Calculated properties

compound & space group & system & observed & functional & remark & result \\
\hline
In4GeS3 & I4/mmm & at 2 GPa & - & PBEsol+D3(BJ) & - & density of states N(E) averaged over approximately E_F ± 0.2 eV 0.259 states/eV per atom \\
trigonal C9Si7 & P3m1 & - & - & LDA & - & density of states N(E) averaged over approximately E_F ± 0.4 eV 0.170 states/eV per atom \\
trigonal WMo3S4Se2Te2 & P3m1 & P3m1 configuration, 4% heteroatomic pairs & - & LDA & doubtful: it includes the strain energy of another functional's geometry & E_form -0.79 eV atom⁻¹ \\
BaSr2CaSb2O & I4mm & - & - & MACE-MPA-0 (machine-learned potential) & - & bulk modulus K 35 GPa \\
monoclinic RbK2Tl3I6 (rubidium potassium thallium iodide) & C2/m & - & - & r2SCAN & - & atomic volume 45.4 A^3/atom \\
trigonal arsenic triselenide (As2Se3) & P-3m1 & - & As2Se3 (P21/c): volume = 25.93 Å³/atom (diffraction) & rev-vdW-DF2 & - & atomic volume 23.6 A^3/atom \\
cubic BaCaY4O8 (barium calcium yttrium oxide) & F-43m & - & - & r2SCAN & - & hole effective mass (harmonic mean over directions) 1.810 mₑ; G_Hill 39.57 GPa; Young's modulus (Voigt–Reuss–Hill average) 106.5 GPa; elastic stiffness constant C11 151.1 GPa; elastic stiffness constant C12 97.36 GPa \\
monoclinic Hf3ZrNi4Ga2Sb2 & C2 & uniaxial strain ε = -2.4% along [001] & - & HSE06 & - & distance from antimony to the furthest atom in its first coordination sphere 2.567 Å; mean lateral strain ε_lat 0.601 % \\
In3AsSb2 & P-3m1 & P3m1 order with 17% unlike pairs & - & PBEsol & doubtful: a label or description may not fit the structure that was computed & computed E_gap 0.00 eV \\
tetragonal Al2PSb & I-42d & uniaxial strain ε = -0.8% along [100] & - & M06-2X & - & computed smallest direct gap 3.725 eV \\
tetragonal BeCdGe2As4 & I-4 & - & - & r2SCAN & - & unit-cell parameter a 5.664 Å; lattice parameter c 11.21 Å; theoretical density 5.230 g cm⁻³; mean nearest-neighbour distance 2.375 Å \\
rhombohedral Pb3ZnSTe3 & R3m & - & - & TASK & - & computed smallest direct gap 1.985 eV \\
monoclinic Cd3Al2P4 (cadmium aluminum phosphide) & C2/c & - & - & PBEsol & - & speed of sound (shear waves, polycrystal) 2.385 km/s; θ_D^el 283.9 K \\
tetragonal LaOs2Cd2C (lanthanum osmium cadmium carbide) & P4/mmm & - & - & HSE06 & - & density of states N(E) averaged over approximately E_F ± 0.2 eV 0.490 states/eV per atom; G_Hill 83.66 GPa; Young's modulus (Voigt–Reuss–Hill average) 213.4 GPa; elastic stiffness constant C11 342.0 GPa; elastic stiffness constant C12 97.52 GPa; elastic stiffness constant C13 100.4 GPa \\
monoclinic copper germanium sulfide (Cu2GeS3) & Cm & Imm2 configuration & - & PET-OMat-S (machine-learned potential) & - & atomic volume 18.8 A^3/atom \\
tetragonal Hg2Cd3S4Se & I-4m2 & in the Hg2Mg3S4Se lattice & - & sX-LDA & - & computed smallest direct gap 1.088 eV \\
hexagonal intermetallic Ti2Sn & P63/mmc & (10-10) plane strained biaxially by -2.4% & unstrained Ti2Sn (P63/mmc): a = 4.653, c = 5.7 Å (diffraction) & r2SCAN & - & lattice parameter c 5.486 Å; theoretical density 6.752 g cm⁻³; mean nearest-neighbour distance 2.723 Å; distance from tin to the closest atom in its first coordination shell 2.713 Å; distance from tin to the furthest atom in its first coordination sphere 3.101 Å; strain along the (10-10) plane normal 1.690 % \\
rhombohedral InAlO3 (indium aluminum oxide) & R3c & (0001) plane strained biaxially by -0.5% & - & PBEsol & - & static k value 13.3 \\
rhombohedral Zn3Hg4STe6 & R3m & - & - & PET-OMAD-S (machine-learned potential) & - & lowest Γ-point phonon frequency excluding acoustic modes (imaginary reported as negative) 13.29 cm⁻¹ \\
triclinic Mg2Sn2SbPAs2 & P1 & - & - & r2SCANh & - & computed smallest direct gap 1.342 eV \\
orthorhombic intermetallic MgIrSn2 & Cmcm & - & - & LDA & - & atomic volume 19.9 A^3/atom \\
Nb5Ir7 & Pmm2 & +3.6% biaxial strain in the (001) plane & - & PBEsol & - & density of states N(E) averaged over approximately E_F ± 0.4 eV 0.875 states/eV per atom; strain energy E_s 55.45 meV per atom; average in-plane normal stress (+ tensile, − compressive) 14.43 GPa \\
Ba2MnMoO6 & I4/m & on the lattice of Sr2MnMoO6 & - & PBEsol & doubtful & magnetic moment 0.11 μB/atom \\
hexagonal intermetallic WAl2 & P6422 & at 6 gigapascals & - & LAK & - & atomic volume 14.9 A^3/atom \\
cubic Ru3Ge (ruthenium germanide) & Pm-3m & - & - & SevenNet-l3i5 (machine-learned potential) & - & G_Hill 29.63 GPa; Young's modulus (Voigt–Reuss–Hill average) 85.94 GPa; elastic stiffness constant C11 301.2 GPa; elastic stiffness constant C12 283.1 GPa; elastic stiffness constant C44 61.80 GPa; ν_H 0.451 \\
orthorhombic Cs3Na6SbAs2O12 & I222 & - & - & r2SCAN & - & atomic volume 17.2 A^3/atom \\
tetragonal intermetallic YSc2Pd3 & P4/mmm & at 5 gigapascals & - & PET-OMat-S (machine-learned potential) & - & atomic volume 18.5 A^3/atom \\
tetragonal Mg2SnSiAs4 & I-4 & ε_biax = +2% in the (100) plane, all other strains zero & - & DD-RSH-CAM & - & threshold energy for strong absorption (10 per micrometer) 2.212 eV; reflectance R at λ = 589 nm 35.31 %; 589 nm refractive index 3.904; Im(ñ) at 589 nm 0.298; 193 nm refractive index 1.529; Im(ñ) at 193 nm 2.352 \\
triclinic C12H10P2Te2 & P1 & - & - & MACE-MPA-0+D3(BJ) (machine-learned potential) & doubtful: it relaxed to a cell whose proportions differ from the given one's by over 8% & atomic volume 14.1 A^3/atom \\
CaSiN2 & P4/nmm & - & - & AM05 & doubtful: the gap is so narrow that the bands may be inverted & electron band mass 0.45 mₑ \\
YScIn6 & P4/mmm & - & - & PBEsol & - & E_form -0.43 eV atom⁻¹ \\
rhombohedral Be2Zn2STe3 & R3m & +2.25% [11-20]/[0001] shear strain & - & r2SCAN & - & strain energy E_s 1.114 meV per atom; stress in shear 0.681 GPa \\